formula; symmetry; case; lab value; theory; remark; result
ordered W0.25Mo0.75; Pmma; +3.6% [001] uniaxial strain; -; PET-MAD-S 1.6 (machine-learned potential); -; volume per atom 16.1 Å^3/atom
NiSi; Pmmn; -; NiSi (Pnma): formation enthalpy -20.6 kcal/mol (298 K); MACE-MPA-0 (machine-learned potential); doubtful: it relaxed to a cell whose proportions differ from the given one's by over 8%; ΔH_f -0.46 eV atom⁻¹
MoSnSe4; P2/m; -; -; r2SCAN+rVV10; -; volume per atom 23.8 Å^3/atom
Zn3SSeTe; P3m1; -; -; HSE06@PBE; -; calculated band gap E_g 1.10 eV
ordered Ni3Ge0.5Si0.5; P4/mmm; -3.6% (001) biaxial strain; -; GGA-PBEsol; -; average in-plane stress (σ_xx + σ_yy)/2 (tensile > 0) -14.79 GPa
ordered ZnS0.5Te0.5; P3m1; -; ZnS0.5Te0.5 (alloy): band gap 2.36 eV; HSE; -; calculated band gap E_g 1.27 eV
zinc-blende ZnSe; -; +1% [111] uniaxial strain; unstrained ZnSe (sphalerite, F-43m): band gap 2.58 eV (at Γ); GW (G0W0@PBE); -; calculated band gap E_g 2.31 eV
WTaN2; Pmm2; +3% (010) biaxial strain; -; r²SCAN; -; "density of electronic states g(E) within roughly 0.2 eV on either side of the Fermi level 0.419 states/eV per atom; average Fermi velocity 4.924 10⁵ m/s; strain energy 45.15 meV/atom; average in-plane stress (σ_xx + σ_yy)/2 (tensile > 0) 21.99 GPa"
C; R-3m; +0.8% (0001) biaxial strain; unstrained C (diamond, Fd-3m): highest zone-centre phonon 1332 cm⁻¹ (single crystal, T2g, Raman); DFT-LDA; without LO-TO splitting; ω_max(Γ) 1566 1/cm
SnSiGe2; P3m1; +0.8% biaxial strain in the (0001) plane; -; WC; -; calculated band gap E_g 0.00 eV
GaInPAs; Cm; +3% biaxial strain in (001), no Poisson relaxation; -; GGA-PBE; -; "mean nearest-neighbour (NN) spacing 2.516 Å; shortest In–neighbor distance in the first coordination shell 2.612 Å; distance from indium to the furthest atom in its first coordination sphere 2.714 Å"
Ga3Al3As5P; P3m1; -; -; PET-OMat-S (machine-learned potential); -; volume per atom 23.2 Å^3/atom
In2Ni; Fm-3m; -; -; r²SCAN; -; ΔH_f -0.19 eV atom⁻¹
half-Heusler BiNiLu; F-43m; -; -; GGA-PBE; -; volume per atom 22.2 Å^3/atom
TaScMg2O6; P4/mmm; -; -; SevenNet-l3i5 (machine-learned potential); -; lowest optical-branch frequency at the BZ center (negative for an imaginary mode) -244.4 1/cm
hexagonal HgO; -; -0.75% (0001) biaxial strain; unstrained HgO (trigonal, P3121): a = 3.577, c = 8.681 Å, density 11.14 g/cm³; PBE+D3(BJ); -; "a 3.622 Å; c lattice constant 8.861 Å; mass per unit volume 10.72 g cm⁻³; mean nearest-neighbour (NN) spacing 2.073 Å; shortest O–neighbor distance in the first coordination shell 2.073 Å; distance from oxygen to the furthest atom in its first coordination sphere 2.073 Å"
Cd2Mg2SeTe3; Fmm2; -; -; PBE0@PBE; -; calculated smallest direct gap 2.747 eV
ordered ZnS0.875Se0.125; P3m1; +1.5% (0001) biaxial strain; -; GGA-PBE; -; "strain energy 3.512 meV/atom; average in-plane stress (σ_xx + σ_yy)/2 (tensile > 0) 2.046 GPa"
Pd4Au3Ag2In3; P-3m1; at 3 GPa; -; r²SCAN; -; volumetric change -2.116 %
CuAu-ordered Ga2AsSb; P-4m2; -; -; DFT-LDA; -; "isotropic shear modulus μ (Hill approximation) 34.75 GPa; Hill-averaged Young's modulus 87.87 GPa; stiffness matrix element C11 110.5 GPa; stiffness matrix element C12 30.77 GPa; stiffness matrix element C13 45.23 GPa; stiffness matrix element C33 95.78 GPa"
anatase TiO2; -; -; highest zone-centre phonon 639 cm⁻¹ (anatase, powder, Raman); DFT-LDA; without LO-TO splitting; ω_max(Γ) 641 1/cm
Zn2PdTi; P4/mmm; -; -; GGA-PBEsol; -; "density of electronic states g(E) within roughly 0.2 eV on either side of the Fermi level 0.814 states/eV per atom; average Fermi velocity 3.451 10⁵ m/s"
Ni2PdPtSi4; Pm; -1% (010) biaxial strain; -; LAK; -; density of electronic states g(E) within roughly 0.2 eV on either side of the Fermi level 0.284 states/eV per atom
Hf3NbN4; P4/mmm; -; -; MACE-MPA-0 (machine-learned potential); without LO-TO splitting; ω_max(Γ) 492 1/cm